NbWSe<sub>4</sub> (Pmmn, no. 59), two-dimensional (2D) nanosheet, number of layers: 1
functional: PBE+D3(BJ)
electronic density of states near the Fermi level (within about 0.2 eV): 0.590 states/eV per atom

WMoTe2Se2 (Pm)
functional: r2SCAN+D3(BJ)
electron effective mass: 0.54 m_e

PbSeO3 (P21/m), (001) surface, 19.2 Å film
functional: HSE06@PBE
remark: doubtful: the cells may differ in a second way, such as a distortion that only some of them made, so their differences needn't come from the stated change
ionization potential: 6.62 eV

ordered Ba<sub>3</sub>Si<sub>0.5</sub>Ge<sub>0.5</sub>O<sub>5</sub> (I-42m, no. 121)
functional: PBEsol
remark: doubtful
directionally averaged hole effective mass (harmonic mean): 1.135 m_e

Ni<sub>3</sub>Sn<sub>2</sub>Bi<sub>2</sub>(001) surface (C2/m, no. 12), 15.6 Å slab
functional: PBEsol
γ<sub>surf</sub>: 0.74 J m-2

Cs<sub>2</sub>YAgF<sub>6</sub>(110) surface (Fm-3m, no. 225), 6.6 Å slab
functional: r2SCAN+D3(BJ)
remark: doubtful: it includes the strain energy of another functional's geometry
γ<sub>surf</sub>: 0.39 J m-2

TiNiGe2, (110) film, about 10 Å thick (on the ordered crystal's own axes), with Ir for the outermost Ni
functional: PBE
computed energy band gap: 0.00 eV

beta-GaS, two-dimensional (2D) nanosheet, 2 monolayers
functional: r2SCAN+D4
ionization potential: 6.23 eV
experiment: GaS (P63/mmc): ionisation energy = 6.5 eV (ultraviolet photoemission in ultrahigh vacuum)

AlBN2 (Pmc21), (010) surface, 20.1 Å film
functional: PBEsol
γ<sub>surf</sub>: 2.91 J m-2

LiHg<sub>3</sub> (P6<sub>3</sub>/mmc, no. 194)
functional: LDA
V/N: 19.3 A^3/atom

ZrTiO4 (P2/c)
functional: PBEsol
V/N: 12.7 A^3/atom

Ba<sub>2</sub>CoO<sub>4</sub> (Pnma, no. 62), neutral O<sub>i</sub> defect, 28-site supercell, all Δμ = 0 relative to the elemental phases
functional: PBEsol
remark: not the ground state
formation energy: 0.29 eV

B1 SiC(001) surface, 4.1 Å slab
functional: LDA
electron work function: 4.87 eV
experiment: SiC (phase not stated): work function = 3.5 eV (apparent (Richardson) work function, thermionic emission)

FeCu<sub>4</sub>Al<sub>5</sub> (P4/mmm, no. 123), Co<sub>Fe</sub> defect, substituted fraction x = 1/4
functional: PBEsol
electronic density of states near the Fermi level (within about 0.4 eV): 0.311 states/eV per atom

Ta3SbO10 (Pm), N substituting for O (site 1 of 10), 10% N
functional: HSE06@PBE
computed largest energy gap near the Fermi level: 2.705 eV
computed HOMO-LUMO gap: 2.705 eV
total spin magnetic moment of the cell: 1 μB
highest spin moment of any atom: 0.322 μB

C (R-3m, no. 166)
functional: rev-vdW-DF2
V/N: 8.9 A^3/atom
experiment: C (Fd-3m): volume = 5.67 Å³/atom (293 K, diffraction)

WSTe (R3m, no. 160)
functional: MACE-MPA-0+D3(BJ) (machine-learned potential)
V/N: 21.2 A^3/atom

CaO(001) surface, 14.5 Å slab
functional: PBE
E<sub>vac</sub> − E<sub>CBM</sub>: 1.14 eV
experiment: CaO (Fm-3m): electron affinity = 0.8 eV (approximate)

H<sub>4</sub>MnO<sub>2</sub>Cl<sub>2</sub> (C2/m, no. 12)
functional: PBE
V/N: 14.2 A^3/atom
experiment: volume = 13.22 Å³/atom (diffraction)

Ta<sub>2</sub>MoSi<sub>6</sub>(001) surface (C222, no. 21), 6.5 Å slab
functional: r2SCAN+rVV10
electronic density of states near the Fermi level (within about 0.2 eV): 0.775 states/eV per atom

NbNBr (P3m1, no. 156), two-dimensional (2D) nanosheet, 3 monolayers
functional: PBE+D3(BJ)
mean nearest-neighbor separation: 2.277 angstrom
out-of-plane distance between the outermost atoms: 13.79 angstrom
mean layer spacing: 5.535 angstrom

ordered HfS<sub>0.75</sub>Te<sub>0.25</sub>Se, two-dimensional (2D) nanosheet
functional: PBEsol
remark: doubtful: it includes the strain energy of another functional's geometry
mixing energy relative to isostructural Hf<sub>4</sub>S<sub>3</sub>Se<sub>5</sub> and Hf<sub>4</sub>S<sub>3</sub>Te<sub>5</sub> sheets: 2.387 meV/atom

YSbI6 (R3), sheet, 2 layers
functional: LDA
ionization potential: 6.42 eV

ordered Mg<sub>0.5</sub>Zn<sub>0.5</sub>Cl<sub>2</sub> (P2/m, no. 10), two-dimensional (2D) nanosheet, number of layers: 1
functional: PBE+D3(BJ)
mean nearest-neighbor separation: 2.483 angstrom
out-of-plane distance between the outermost atoms: 2.780 angstrom
lattice constant a: 3.584 angstrom
b lattice parameter: 6.201 angstrom

AuAg<sub>3</sub>, (0001) surface slab, ≈9 Å thick, Ag → Pt substitution at the outermost Ag sites
functional: PBE
remark: doubtful
electronic density of states near the Fermi level (within about 0.2 eV): 0.389 states/eV per atom

rutile-type SiO<sub>2</sub>(110) surface, 8.9 Å slab
functional: PBEsol
γ<sub>surf</sub>: 1.44 J m-2
experiment: SiO2 (amorphous): mean surface energy = 0.26 J/m² (296 K, total surface energy, anhydrous, heat of solution)

CaFeP<sub>2</sub>O<sub>7</sub> (P-1, no. 2), neutral O<sub>i</sub> defect, supercell size: 44 atoms
functional: PBEsol
maximum displacement of a host atom from its unrelaxed position: 0.734 angstrom

ordered Sc<sub>0.6</sub>In<sub>0.2</sub>Al<sub>0.2</sub>N (Imm2, no. 44)
functional: PET-OMat-S (machine-learned potential)
V/N: 11.3 A^3/atom

silver subfluoride (Ag<sub>2</sub>F), (11-20) slab, 7.6 Å slab
functional: PBE
electron work function: 4.40 eV

monoclinic Cl2 N2 Nb1 W1 (Cm, No. 8), 2D sheet, 2 layers
functional: LDA
remark: doubtful
electron work function: 4.16 eV

CuNi<sub>3</sub>, (111) surface slab, ≈8 Å thick, Cu → Pt substitution at the outermost Cu sites
functional: r²SCAN
electronic density of states near the Fermi level (within about 0.2 eV): 0.948 states/eV per atom
spin polarization P close to the Fermi level: -79.47 %
highest spin moment of any atom: 0.800 μB

TiSiC<sub>2</sub> (P6<sub>3</sub>mc, no. 186), neutral V<sub>Ti</sub> defect, supercell size: 32 atoms
functional: HSE06
remark: doubtful: the moment doesn't fit the electron count, so bands are partly filled on this k-mesh
computed largest energy gap near the Fermi level: 0.283 eV
computed HOMO-LUMO gap: 0.000 eV
total spin magnetic moment of the cell: 1.5 μB
highest spin moment of any atom: 0.349 μB